DFT results

We ran PBE on bcc iron [No. 229] and found that its net magnetization is 2.2 Bohr magnetons per atom. Experiment gives it a saturation moment per atom of 2.22 μB (ground state).
When Fe2OSe [No. 166] (constrained to the Cd2OSe lattice) is calculated with revPBE, the net magnetization is 1.9 Bohr magnetons per atom.
When BaMnAsCl [No. 8] ((001)-plane biaxial strain: +3.6%, cell clamped out of plane) is calculated with rev-vdW-DF2, the net magnetization is 0.0 Bohr magnetons per atom.
When BaCoF4 [Cmc21] (+1% biaxial strain in the (001) plane, other dimensions held) is calculated with LDA, the net magnetization is 0.5 Bohr magnetons per atom.
When the Mn-Co-Ni compound MnCo3Ni [No. 160] is calculated with PBEsol, the net magnetization is 0.9 Bohr magnetons per atom.
We ran vdW-DF-C09 on L11 CoPt [No. 166] and found that its net magnetization is 1.1 Bohr magnetons per atom. Experimentally, CoPt (P4/mmm) has a net moment of 1.2 μB/atom.
When the cobalt platinum nickel silicide Co3PtNiSi5 [No. 99] is calculated with PBEsol, the net magnetization is 0.1 Bohr magnetons per atom.
We ran LDA on the Ta-Nb-Mo-Co compound TaNbMo2Co12 [No. 187] (biaxially strained by +1% in the (0001) plane) and found that its net magnetization is 0.0 Bohr magnetons per atom.
When shandite Co3Sn2S2 (magnetic ordering: ferromagnetic) is calculated with WC, the net magnetization is 0.1 Bohr magnetons per atom. Experimentally, Co3Sn2S2 (R-3m) has a saturation moment per atom of 0.1314 μB (single crystal, magnetisation).
We ran PBEsol on the cesium gallium vanadium arsenide Cs4GaVAs4 [No. 23] (biaxially strained by -2.4% in the (010) plane) and found that its net magnetization is 0.0 Bohr magnetons per atom.
We ran r2SCAN on the potassium lithium vanadium oxide K3LiVO4 [No. 15] and found that its net magnetization is 0.1 Bohr magnetons per atom.
When the Co-Cu compound Co4Cu [No. 8] (uniaxially strained by -1% along [100]) is calculated with PBEsol, the net magnetization is 1.2 Bohr magnetons per atom.
We ran LDA on the Mo-Fe-Al compound MoFe2Al [No. 139] (biaxially strained by +0.75% in the (001) plane) and found that its net magnetization is 0.0 Bohr magnetons per atom.
When the Ta-Nb-Co compound Ta3NbCo8 [No. 160] (magnetic ordering: ferromagnetic) is calculated with PBE, the net magnetization is 0.1 Bohr magnetons per atom.
We ran PBEsol on the potassium sodium iron fluoride KNaFeF4 [No. 107] and found that its net magnetization is 0.0 Bohr magnetons per atom.
We ran PBE+U on the Gd-Co-In compound Gd2CoIn8 [No. 123] and found that its net magnetization is 0.0 Bohr magnetons per atom.
When the Co-Pt-Ni compound Co3Pt2Ni3 [No. 115] (biaxially strained by +1.6% in the (001) plane) is calculated with rSCAN, the net magnetization is 1.1 Bohr magnetons per atom.
When Ni [Fm-3m] is calculated with PBEsol (remark: doubtful), the net magnetization is 0.6 Bohr magnetons per atom. Experiment gives it a saturation moment per atom of 0.616 μB (extrapolated to 0 K).
We ran r2SCAN on the Co-Cu compound CoCu3 [No. 221] and found that its net magnetization is 0.4 Bohr magnetons per atom.
When the Ni-Fe compound Ni3Fe [No. 139] is calculated with PBE, the net magnetization is 1.2 Bohr magnetons per atom. When Ni3Fe (Pm-3m) is measured, the saturation moment per atom is 1.183 μB (magnetic induction).
When the strontium ruthenium niobium oxide Sr2RuNbO6 [No. 87] (biaxially strained by +0.75% in the (001) plane) is calculated with PBE, the net magnetization is 0.1 Bohr magnetons per atom.
We ran HSEsol on Li3SbNi2O6 [No. 12] (C2/m ordering, 67% unlike pairs) and found that its net magnetization is 0.3 Bohr magnetons per atom.
We ran PBEsol on potassium cobalt fluoride [No. 123] (uniaxially strained by -0.8% along [110]) and found that its net magnetization is 0.0 Bohr magnetons per atom.
We ran LDA on the lithium cobalt carbide LiCo3C [No. 221] (magnetic ordering: ferromagnetic) and found that its net magnetization is 0.4 Bohr magnetons per atom.
We ran RPBE on C14 TiFe2 (uniaxially strained by +3% along [11-20]) and found that its net magnetization is 0.6 Bohr magnetons per atom.
When RbNiF3 [Pm-3m] is calculated with mBJ, the net magnetization is 0.0 Bohr magnetons per atom. In the lab, RbNiF3 (P63/mmc) shows a net moment of 0.151 μB/atom (at 4.2 K, from the saturation magnetisation, on a single crystal).
We ran PBEsol on the Mn-Co-Ni compound MnCo4Ni3 [No. 115] (biaxially strained by +1.5% in the (100) plane) and found that its net magnetization is 1.4 Bohr magnetons per atom.
We ran LAK on Heusler MnCo2Si (constrained to the MnCo2Ge lattice) and found that its net magnetization is 1.3 Bohr magnetons per atom. In experiments on unstrained MnCo2Si (full-Heusler, Fm-3m), the saturation moment per atom is 1.27 μB (bulk).
We ran PBEsol on BaNbMnAs2 [I-4m2] and found that its net magnetization is 0.4 Bohr magnetons per atom.
We ran PBE on the Pd-Ni-Ag compound PdNiAg2 [No. 47] (biaxially strained by +1.6% in the (010) plane) and found that its net magnetization is 0.1 Bohr magnetons per atom.
We ran r2SCAN+rVV10 on the Mn-Ag compound MnAg [No. 221] (remark: not the ground state) and found that its net magnetization is 2.1 Bohr magnetons per atom.
When the Ni-Cu compound NiCu [No. 129] is calculated with PBEsol, the net magnetization is 0.2 Bohr magnetons per atom.